First-principles data

formula & space group & system & experimental value & functional & remark & result \\
\hline
Zr$_{2}$CrTiMn$_{2}$ & Cmcm & - & - & HISS & doubtful: it relaxed to a cell whose proportions differ from the given one's by over 8% & theoretical band gap 0.00 eV \\
V$_{2}$Mo$_{3}$Cr$_{4}$ & P$\bar{3}$m1 & (10$\bar{1}$0) facet, 7.3 Å film & - & r2SCAN+rVV10 & - & surface energy 3.75 J/m2 \\
Au$_{7}$Sb$_{3}$ & P$\bar{1}$ & v$_\text{Sb}^{0}$ center (8-fold site), 30-atom cell, Au-rich & - & SevenNet-l3i5 (machine-learned potential) & - & formation energy 0.71 eV \\
GeSi$_{10}$C & P3m1 & As$_\text{Si}$ center (site 2 of 10), 1 in 40 & - & hybrid DFT (HSE06) & - & theoretical gap between filled and empty levels 0.000 eV \\
Mn2SSe2 & R-3m & sheet, 1 layer & - & rVV10 & - & cleavage energy 0.48 J/m2 \\
Mg3Cd4S6Se & Cm & As substituting for S (site 2 of 6), 1 in 12 & - & DFT (r2SCAN) & - & net spin moment of the cell 1 μB; largest spin moment on one atom 0.438 μB \\
B2 NiAl & Pm$\bar{3}$m & Sn$_\text{Ni}$ center, 1 in 16 & - & OFR2 & - & density of states within about 0.4 eV of the Fermi level 0.373 states/eV per atom \\
Ta$_{5}$WMo$_{6}$ & Immm & v$_\text{Mo}^{0}$ center (next to 7 Ta and 1 W), 24-atom cell, from the pure elements & - & GAM & doubtful: it includes the strain energy of another functional's geometry & formation energy 5.34 eV \\
beta-InSe & P63/mmc & Ta substituting for In, 1 in 16 & InSe (P63/mmc): band gap 1.34 eV (as the energy of the lowest free exciton, at 17 K, by optical absorption, on a single crystal) & DD-RSH-CAM & doubtful & theoretical widest gap near the Fermi level 1.028 eV \\
ZnAlAsSe & R3m & (11$\bar{2}$0) facet, 4.0 Å film & - & hybrid DFT (HSE06) & - & electron affinity 2.97 eV \\
SrAu$_{2}$Ag$_{2}$ & I4/mmm & (100) facet, 6.2 Å film & - & optB88-vdW & doubtful & density of states within about 0.2 eV of the Fermi level 0.361 states/eV per atom \\
YZrGe & P4/nmm & - & - & HSE12s & - & theoretical band gap 0.00 eV \\
Ru2Ni3Si5 & Cmmm & - & - & hybrid DFT (HSE06) & - & theoretical band gap 0.00 eV \\
Ca$_{9}$Sn$_{3}$O$_{2}$ & P$\bar{3}$m1 & Ga$_\text{Sn}$ center (site 2 of 2), 1 in 6 & - & r2SCAN+rVV10 & - & substitution energy 1.58 eV \\
Sn$_{2}$OFBr & Cmme & (110) facet, 10.3 Å film & - & hybrid DFT (HSE06) & - & electron affinity 2.84 eV \\
Pd$_{2}$AgSb & Fm$\bar{3}$m & (110) facet, 4.6 Å film & - & PET-MAD-S 1.6 (machine-learned potential) & - & surface energy 0.83 J/m2 \\
NaGaGeO$_{4}$ & I$\bar{4}$ & - & - & RS-DDH & - & theoretical widest gap near the Fermi level 6.991 eV; theoretical gap between filled and empty levels 6.991 eV \\
KCuTe & P$\bar{6}$m2 & (11$\bar{2}$0) facet, 11.0 Å film & - & DFT (r2SCAN) & - & theoretical smallest direct gap 1.630 eV \\
Nb$_{2}$Pt$_{3}$ & Immm & (001) facet, 14.2 Å film & - & DFT (r2SCAN) & - & work function 5.26 eV \\
Y$_{2}$Co$_{3}$Ge & P6$_{3}$/mmc & Co$_\text{Ge}^{0}$ center, 36-atom cell & - & DFT (r2SCAN) & - & mean outward shift of the defect site's first shell of neighbours -0.046 Å; largest shift of a host atom 0.093 Å \\
PbCdSn2Se4 & P-1 & neutral Pb-on-Se antisite (next to 2 Cd, 1 Pb and 3 Sn), 32-atom cell & - & DFT (r2SCAN) & - & mean outward shift of the defect site's first shell of neighbours 0.071 Å; largest shift of a host atom 0.289 Å \\
Ba$_{2}$Ca$_{2}$SbBiS & I4mm & - & - & hybrid DFT (HSE06) & - & theoretical widest gap near the Fermi level 1.062 eV; theoretical gap between filled and empty levels 1.062 eV \\
Mg2PdNi & P4/mmm & Al substituting for Mg, 1 in 16 & - & hybrid DFT (HSE06) & - & density of states within about 0.4 eV of the Fermi level 0.274 states/eV per atom \\
PdCoGe & P4/nmm & - & - & MS-PBEl & - & density of states within about 0.4 eV of the Fermi level 0.522 states/eV per atom; spin polarisation near the Fermi level -56.81 %; largest spin moment on one atom 0.956 μB \\